Calculated properties

a study of an altermagnet's splitting in HSE06 (with r2SCAN+rVV10's k-mesh correction) gives CuFeCl₄ (P-42c) a HSE06 mean altermagnetic band splitting of 0.044 eV.
DFT-PBE predicts that LaNiN (P4₂/mmc) has an E_f of -0.8 eV per atom.
DFT (r2SCAN) predicts that Na₂CoP (P4/nmm) has a modulus of rigidity of 16 GPa and a modulus of elasticity in tension of 38 GPa.
DFT-PBE predicts that La₂OsO₅ (I4/m) has an E_f of -2.6 eV per atom.
DFT-PBE gives InAlO₃ (C2/m) a V/N of 12 Å3/atom.
DFT (r2SCAN) gives SrV₂F₆ (C2/m) a magnetic moment of 0.0 μB per atom.
the Hubbard-I limit (on PBEsol, with multiplets scaled to measurement) gives SmMoTe₅ (P-1) a Hubbard-I lanthanide valency of 3 and an unoccupied 4f level position (E_F = 0) of 1.18 eV.
r2SCAN+U fit to orders gives NaFe₂OF₅ (Imm2) (transition: Néel) a Curie-Weiss temperature from energy mapping of -976 K, a spin-wave bandwidth (total-energy mapping method) of 89 meV and a magnon velocity from energy mapping of 29.5 km s⁻¹.
DFT (r2SCAN) gives PbAuF8 (P1) a V/N of 16 Å3/atom.
HSEsol gives LiScBr₃ (P-6c2) a V/N of 24 Å3/atom.
DFT (r2SCAN) gives barium digermanide (BaGe₂) (P4₂/mmc) an E_f of -0.6 eV per atom.
DFT (r2SCAN) gives ScTiO₃ (R32) a V/N of 11 Å3/atom.
DFT (r2SCAN) predicts that Ca2CrNbO6 (P21/c) has an E_f of -3.1 eV per atom.
DFT (r2SCAN) gives CeAlSi (I4₁md) a magnetic moment of 0.0 μB per atom.
r2SCAN+rVV10 gives CdSiSb₂ (I-42d) a magnetic moment of 0.0 μB per atom.
hybrid DFT (HSE06) gives Cs₂CuPdBr₅ (P4/mmm) a theoretical min. direct gap of 1.52 eV.
DFT (r2SCAN) predicts that CsFeO₂ (I-42d) has a maximum altermagnetic splitting ΔE_max of 0.16 eV and a stabilization energy of the best altermagnetic state over the best non-altermagnetic state of 102.9 meV per magnetic atom.
mBJ predicts that NaInSn2 (P212121) has a theoretical difference between the lowest direct gap and the fundamental band gap in mBJ of 0.22 eV.
DFT (r2SCAN) predicts that BaNiGe (Pnma) has a V/N of 25 Å3/atom. When it is measured, the volume is 25.03 Å³/atom (293 K, diffraction).
DFT (r2SCAN) predicts that LiNiPd₂ (Fm-3m) has a V/N of 13 Å3/atom.
DFT (r2SCAN) predicts that ZrTiPb (I4/mmm) (spin polarisation off) has an E_f of -0.2 eV per atom.
r2SCAN+D4 gives HfSeS (P3m1) a V/N of 24 Å3/atom.
r2SCAN linear response, mean field gives Th₂Co₉Ni₈ (R-3m) (transition: Curie) a mean-field T_C from linear-response exchange parameters of 2114 K.
DFT (r2SCAN) gives Rh₅B (Cmcm) a largest local moment of 0.11 μ_B, a volume magnetization μ_0M of 0.07 T, a magnitude of the spin polarization at the Fermi level of 6 % and an energy by which FM order is favored over the best competing order of 0.0 meV per magnetic atom.